First-principles data

Within mTASK, forsterite (Mg2SiO4) in Pnma (on the r2SCAN structure) is found to have a calculated least direct gap of 8.00 eV. In the lab, Mg2SiO4 (Pnma) shows a band gap of 8.8 eV (forsterite, olivine, approximate). rock-salt RbCl in Fm-3m was studied in PBE0, where its calculated least direct gap equals 6.93 eV. As measured, it has a band gap of 8.2 eV (rocksalt, 80 K, direct, Γ15(3/2)-Γ1 interband threshold, optical absorption). Within r2SCAN+D3, SrAuSi3 in I4mm is found to have a volume of 19.1 Å³ per atom. P2Se5 in P21/c was studied in r2SCAN-L, where its lattice constant a equals 7.061 Å, its lattice constant b equals 21.019 Å, its lattice constant c equals 5.937 Å and its cell angle β equals 113.96 degrees. PrLuSe3 in Cmcm (on the r2SCAN+rVV10 structure) was studied in CAM-B3LYP (remark: 4f levels left out), where its calculated least direct gap equals 4.23 eV. Within PBEsol, calcite-type FeBO3 (remark: the highest polar mode's) is found to have a TO phonon at Γ of 1173 cm⁻¹. Within HSE06+D3, monoclinic CsH2PO4 in P21/m is found to have a Debye temperature of 254 K. Within revPBE+D3, wurtzite-derived Zn2PN3 is found to have a volume of 10.4 Å³ per atom. HoAu2 in I4/mmm was studied in HSE06, where its volume equals 20.5 Å³ per atom. When it is measured, the volume is 20.15 Å³/atom (diffraction). Within BEEF-vdW, fcc Ca is found to have a bulk modulus of 16 GPa. Measurements on it find a bulk modulus of 17.5 GPa (298 K). MnGa4 in Im-3m was studied in HSEsol (remark: in its own antiferromagnetic order), where its net moment equals 0.00 μB per atom. Cs2CuCl4 in Pnma was studied in LDA, where its volume equals 28.9 Å³ per atom. Experiment gives it a volume of 32.86 Å³/atom (diffraction). Within r2SCAN, alpha-ThSi2-type LaSi2 in I41/amd is found to have an energy of formation of -0.70 eV per atom. In the lab, it shows a formation enthalpy of -44.4 kcal/mol (298 K). perovskite SmScO3 was studied in RPBE, where its elastic constant C33 equals 264 GPa, its elastic constant C44 equals 77.1 GPa and its elastic constant C66 equals 93.6 GPa. Within BLYP, NbFeSb in F-43m is found to have a net moment of 0.00 μB per atom. Within r2SCAN+D3, TlSe-type TlS is found to have an energy of formation of -0.34 eV per atom. Measurements on it find a formation enthalpy of -52.72 kJ/mol (298 K). Within HSEsol, Cs2CuNbSe4 in Fddd is found to have a volume of 33.1 Å³ per atom. Experimentally, Cs2CuNbSe4 (Fddd) has a volume of 33.39 Å³/atom (293 K, diffraction). helvite (Be3Mn4Si3O12S) was studied in LDA, where its lattice constant a equals 8.116 Å. As measured, it has a = 8.291 Å (helvine). Within B3LYP, Y3Sc2Al3O12 in Ia-3d (on the r2SCAN structure) is found to have a calculated least direct gap of 6.48 eV. Experiment gives Y3Sc2Al3O12 (Ia-3d) a band gap of 6.0 eV (garnet, 298 K). Within RPBE, CrP4 in C2/c is found to have an energy of formation of -0.24 eV per atom. Within r2SCAN+D4, MoPt2-type VPt2 is found to have an energy of formation of -0.62 eV per atom. In the lab, VPt2 (Immm) shows a formation enthalpy of -111.6 kJ/mol (direct synthesis calorimetry at 1473 K). TiCoSn in F-43m was studied in PBEsol, where its spin moment of Ti equals 0.20 μB and its spin moment of Co equals 0.27 μB. orthorhombic ZnGeN2 was studied in PBE+D3, where its lattice constant a equals 5.467 Å, its lattice constant b equals 6.441 Å and its lattice constant c equals 5.210 Å. In the lab, it shows a = 5.467, b = 6.446, c = 5.191 Å (powder XRD, on the paper's own axes). Within HSE06, RbAg2SbS4 in P3221 is found to have a lattice constant a of 6.708 Å and a lattice constant c of 16.863 Å. As measured, RbAg2SbS4 (P3221) has a = 6.63, c = 16.7 Å (diffraction). Within SCAN, rock salt SrO in Fm-3m is found to have a TO phonon at Γ of 235 cm⁻¹. In the lab, SrO (Fm-3m) shows a zone-centre TO phonon of 227 cm⁻¹. Ca3Al2Si3O12 in Ia-3d was studied in r2SCANh, where its calculated band gap equals 6.85 eV. YB6 in Pm-3m was studied in r2SCANh, where its lattice constant a equals 4.085 Å. Measurements on it find a = 4.07 Å (D2_1 (CaB6 type)). Within vdW-DF3-opt2, rock salt BaSe is found to have a bulk modulus of 40 GPa. Experiment gives it a bulk modulus of 36 GPa (NaCl type, mean cation polyhedral modulus, equals crystal's by symmetry). Within AM05, TiFe in Pm-3m is found to have a spin moment of Ti of 0.00 μB and a spin moment of Fe of 0.00 μB. gamma-TiAl in P4/mmm was studied in HSEsol, where its volume equals 15.9 Å³ per atom. CsErZnTe3 in Cmcm was studied in HSE06+D3 (remark: 4f levels left out), where its calculated band gap equals 1.95 eV. Experiment gives CsErZnTe3 (Cmcm) a band gap of 2.12 eV (approximate value). NaSb in P21/c was studied in r2SCANh, where its calculated least direct gap equals 1.26 eV. Experiment gives it a band gap of 0.82 eV.